FeV2O6 in C2/m
functional: r2SCAN+U
remark: the magnetic order is undecided
largest local moment: 3.37 Bohr magnetons
saturation magnetisation μ_0M_s: 0.00 T
E(lowest non-FM order) − E(FM): 0.0 meV per magnetic atom

Ag2InGaTe4 in I-4
functional: HSE06+D3
calculated smallest valence-to-conduction band separation at the same k-point: 1.27 eV
calculated density: 6.15 g/cm3
signed distance to the hull of all other phases (positive above): 2 meV/atom
experiment: AgGa0.5In0.5Te2 (alloy, I-42d): band gap = 1.14 eV (film, optical absorption)

Sb2SeS2 in R-3m
functional: strained cells' levels (r2SCAN, without spin-orbit coupling)
deformation potential constant E1 for electrons: 4.8 eV

Cd2SiS4 in I-42m, (301) surface
functional: r2SCAN+rVV10
surface energy σ: 0.5 J/m2

Ta3Mn2 in I4/mmm, j: 1.5, double counting: fixed, bands: r2scan, kelvin: 600
functional: r2SCAN+DMFT at 600 K with J = 1.5 eV and a fixed double counting
relative resistivity variation (assumed scattering rate 1/τ → 0.1/τ): 79 %

Er3Ga4Ni2 in P-6, no. 174
functional: r2SCAN, harmonic
lowest Γ-point optical phonon frequency (r2SCAN, negative if imaginary): 82 cm^-1
highest q = 0 phonon frequency from the analytic part of the r2SCAN dynamical matrix: 197 cm^-1
minimum r2SCAN phonon frequency at cell-doubling zone-boundary points (negative if imaginary): 56 cm^-1
max. imag. phonon freq. (r2SCAN, listed as negative, 0 if none): 0 cm^-1
highest frequency in the r²SCAN phonon dispersion: 218 cm^-1
mean vibrational frequency from the r²SCAN functional: 135 cm^-1

TaTc in Pm-3m, no. 221
functional: Ziman's formula (on r2SCAN's electron-phonon coupling, with PBEsol's spin-orbit correction)
r2SCAN phonon-limited temperature coefficient of resistivity α at 300 K with any correction for spin-orbit coupling: 0.378 % per K

INSr2 in R-3m, no. 166
functional: r2SCAN+rVV10
net spin moment: 0.0 μB per atom

Ga2GeTe in I-42d, no. 122
functional: r2SCAN with spin-orbit coupling
E_inv (r2SCAN, negative for inverted bands): 0.68 eV

Ru2Si in Pnma, no. 62
functional: linear response in r2SCAN
electron-phonon interaction constant λ: 0.45

Ba2Ag2Se3 in C2/m
functional: r2SCAN+rVV10
volume: 28 Å³/atom

MoO4Tm in I41/amd, no. 141
functional: HSE06
remark: 4f levels left out
calculated band gap: 1.4 eV